{"compound": "tetragonal carbon dioxide", "space_group": "P42/mnm, tetragonal", "method": "DFT-LDA", "remark": "without LO-TO splitting", "highest Γ-point phonon frequency [cm^-1]": 2364, "measured": "CO2 (alpha-CO2 (cubic), Pa-3): highest zone-centre phonon 2344 cm⁻¹ (film, 65 K, infrared transmission spectroscopy)"}
{"compound": "HfZr2Ni4Ge2Si2", "space_group": "Immm", "method": "DFT (PBEsol)", "remark": "without LO-TO splitting", "highest Γ-point phonon frequency [cm^-1]": 408}
{"compound": "tetragonal HfZrPd6", "space_group": "P4/mmm, tetragonal", "method": "PET-OMat-S (machine-learned potential)", "remark": "without LO-TO splitting", "highest Γ-point phonon frequency [cm^-1]": 205}
{"compound": "Mg2TaN3", "space_group": "C2/m", "method": "DFT (PBEsol)", "remark": "without LO-TO splitting", "highest Γ-point phonon frequency [cm^-1]": 713}
{"compound": "tetragonal Mn2CrSi", "space_group": "I4/mmm, tetragonal", "method": "DFT (PBEsol)", "remark": "doubtful; without LO-TO splitting", "highest Γ-point phonon frequency [cm^-1]": 391}
{"compound": "orthorhombic Co5Fe3", "space_group": "Cmmm, orthorhombic", "method": "DFT-LDA", "remark": "without LO-TO splitting", "highest Γ-point phonon frequency [cm^-1]": 329}
{"compound": "hanawaltite (Hg7O3Cl2)", "system": "(001) in-plane biaxial strain of +2%, no out-of-plane cell relaxation", "method": "CHGNet 0.3.0 (machine-learned potential)", "remark": "without LO-TO splitting", "highest Γ-point phonon frequency [cm^-1]": 447}
{"compound": "tetragonal Pb2CdO3", "space_group": "I4/mmm, tetragonal", "method": "DFT (PBEsol)", "remark": "without LO-TO splitting", "highest Γ-point phonon frequency [cm^-1]": 438}
{"compound": "tetragonal Sr2IrCoSi2", "space_group": "P-4m2, tetragonal", "method": "DFT (PBEsol)", "remark": "without LO-TO splitting", "highest Γ-point phonon frequency [cm^-1]": 419}
{"compound": "monoclinic SnAu2SbBi2", "space_group": "Cm, monoclinic", "method": "PET-OMAD-S (machine-learned potential)", "remark": "doubtful; without LO-TO splitting", "highest Γ-point phonon frequency [cm^-1]": 129}
{"compound": "tetragonal Mn6ZnSnN2", "space_group": "P4/mmm, tetragonal", "method": "MACE-MPA-0 (machine-learned potential)", "remark": "without LO-TO splitting", "highest Γ-point phonon frequency [cm^-1]": 491}
{"compound": "ZrTaMo4", "space_group": "Cmmm", "method": "EAM (force field)", "remark": "without LO-TO splitting", "highest Γ-point phonon frequency [cm^-1]": 264}
{"compound": "PtAg3", "space_group": "P63/mmc", "system": "started as Cmcm", "method": "SOGGA", "remark": "without LO-TO splitting", "highest Γ-point phonon frequency [cm^-1]": 211}
{"compound": "tetragonal Ta2MnIr2NiZn2", "space_group": "P-4m2, tetragonal", "method": "PET-OMat-S (machine-learned potential)", "remark": "without LO-TO splitting", "highest Γ-point phonon frequency [cm^-1]": 239}
{"compound": "rhombohedral Ba4IrS6", "space_group": "R-3c, rhombohedral", "method": "MACE-MPA-0 (machine-learned potential)", "remark": "without LO-TO splitting", "highest Γ-point phonon frequency [cm^-1]": 292}
{"compound": "orthorhombic Fe3CoPtNi7", "space_group": "Pmmm, orthorhombic", "method": "EAM (force field)", "remark": "without LO-TO splitting", "highest Γ-point phonon frequency [cm^-1]": 306}
{"compound": "Y6Ga3O2", "space_group": "I4/mmm", "method": "HSE06 hybrid DFT", "remark": "without LO-TO splitting", "highest Γ-point phonon frequency [cm^-1]": 352}
{"compound": "orthorhombic Ti3Nb3Ir2", "space_group": "Pmm2, orthorhombic", "method": "HSE06 hybrid DFT", "remark": "without LO-TO splitting", "highest Γ-point phonon frequency [cm^-1]": 341}
{"compound": "Ni3CuO", "space_group": "Pm-3m", "method": "BEEF-vdW", "remark": "without LO-TO splitting", "highest Γ-point phonon frequency [cm^-1]": 552}
{"compound": "CuSiP2", "space_group": "I-42d", "method": "PET-MAD-S 1.6 (machine-learned potential)", "remark": "without LO-TO splitting", "highest Γ-point phonon frequency [cm^-1]": 446}
{"compound": "monoclinic Ge2BiSbSe6", "space_group": "Cm, monoclinic", "method": "PET-MAD-S 1.6 (machine-learned potential)", "remark": "without LO-TO splitting", "highest Γ-point phonon frequency [cm^-1]": 196}
{"compound": "Nb4W3Mo2", "space_group": "P-3m1", "method": "DFT (PBEsol)", "remark": "without LO-TO splitting", "highest Γ-point phonon frequency [cm^-1]": 250}
{"compound": "CoNiRu6", "space_group": "Cmmm", "method": "PET-OMat-S (machine-learned potential)", "remark": "without LO-TO splitting", "highest Γ-point phonon frequency [cm^-1]": 241}
{"compound": "Ti2WCo6Ni3", "space_group": "R3m", "method": "DFT (PBEsol)", "remark": "without LO-TO splitting", "highest Γ-point phonon frequency [cm^-1]": 310}
{"compound": "Tl4CdHgS4", "space_group": "P2/m", "method": "DFT (PBEsol)", "remark": "without LO-TO splitting", "highest Γ-point phonon frequency [cm^-1]": 357}
{"compound": "rhombohedral Sr3Bi2O8", "space_group": "R-3m, rhombohedral", "method": "DFT (PBEsol)", "remark": "without LO-TO splitting", "highest Γ-point phonon frequency [cm^-1]": 715}
{"compound": "orthorhombic Ru4CoNi3", "space_group": "Imm2, orthorhombic", "method": "r2SCAN meta-GGA", "remark": "without LO-TO splitting", "highest Γ-point phonon frequency [cm^-1]": 277}
{"compound": "monoclinic Ta2S5", "space_group": "C2/c, monoclinic", "method": "MACE-MPA-0 (machine-learned potential)", "remark": "without LO-TO splitting", "highest Γ-point phonon frequency [cm^-1]": 431}
{"compound": "C12H12N2Te2", "space_group": "P-1", "system": "at 2 GPa", "method": "r²SCAN+D3(BJ)", "remark": "without LO-TO splitting", "highest Γ-point phonon frequency [cm^-1]": 3227}
{"compound": "trigonal CaMgAg2Al2", "space_group": "P-3m1, trigonal", "method": "SevenNet-0 (machine-learned potential)", "remark": "doubtful: it relaxed to a cell whose proportions differ from the given one's by over 8%; without LO-TO splitting", "highest Γ-point phonon frequency [cm^-1]": 245}
{"compound": "tetragonal Zr2Nb4TaMoGe4", "space_group": "I4mm, tetragonal", "method": "PET-OMAD-S (machine-learned potential)", "remark": "without LO-TO splitting", "highest Γ-point phonon frequency [cm^-1]": 297}
{"compound": "TaMo2Si3C6", "space_group": "P3m1", "method": "PET-OMat-S (machine-learned potential)", "remark": "without LO-TO splitting", "highest Γ-point phonon frequency [cm^-1]": 753}